{"compound": "B2 MgSc", "space_group": "No. 221", "method": "WC", "volume [Å³/atom]": 22.8}
{"compound": "rhombohedral InGaNSb", "space_group": "No. 160", "method": "DFT (PBE)", "volume [Å³/atom]": 22.5}
{"compound": "tetragonal NbP", "space_group": "No. 109", "method": "DFT (r2SCAN)", "volume [Å³/atom]": 16.0}
{"compound": "CdHgBr2I2", "space_group": "P-4m2", "system": "+1% uniaxial strain along [110]", "method": "PET-OMAD-S+D3(BJ) (machine-learned potential)", "volume [Å³/atom]": 33.5}
{"compound": "trigonal Ga₆P₃As₂Sb", "space_group": "No. 156", "method": "PET-OMAD-S (machine-learned potential)", "volume [Å³/atom]": 22.2}
{"compound": "V3CrO8", "space_group": "C2/m", "method": "PET-OMat-S (machine-learned potential)", "volume [Å³/atom]": 10.3}
{"compound": "tetragonal MnSe", "space_group": "No. 119", "system": "-2% biaxial strain in the (110) plane", "method": "DFT (LDA)", "volume [Å³/atom]": 21.3, "measured": "unstrained MnSe (P63mc): volume = 24.70 Å³/atom (diffraction)"}
{"compound": "rock-salt AlAs", "space_group": "Fm-3m", "method": "DFT (LDA)", "volume [Å³/atom]": 17.8, "measured": "AlAs (F-43m): volume = 22.67 Å³/atom (diffraction)"}
{"compound": "ZrPtSi2", "space_group": "Pmn21", "system": "+2.4% biaxial strain in the (010) plane", "method": "DFT (PBE)", "volume [Å³/atom]": 16.3}
{"compound": "hexagonal GaAs", "space_group": "No. 194", "method": "GFN1-xTB (tight binding)", "volume [Å³/atom]": 19.8, "measured": "GaAs (F-43m): volume = 22.59 Å³/atom (diffraction)"}
{"compound": "tetragonal Cr₂FeRuN", "space_group": "No. 123", "system": "-1% biaxial strain in the (110) plane", "method": "PET-OMat-S (machine-learned potential)", "volume [Å³/atom]": 10.6}
{"compound": "hexagonal Mn₆IrPd", "space_group": "No. 187", "system": "-0.8% uniaxial strain along [0001]", "method": "PET-OMAD-S (machine-learned potential)", "volume [Å³/atom]": 11.3}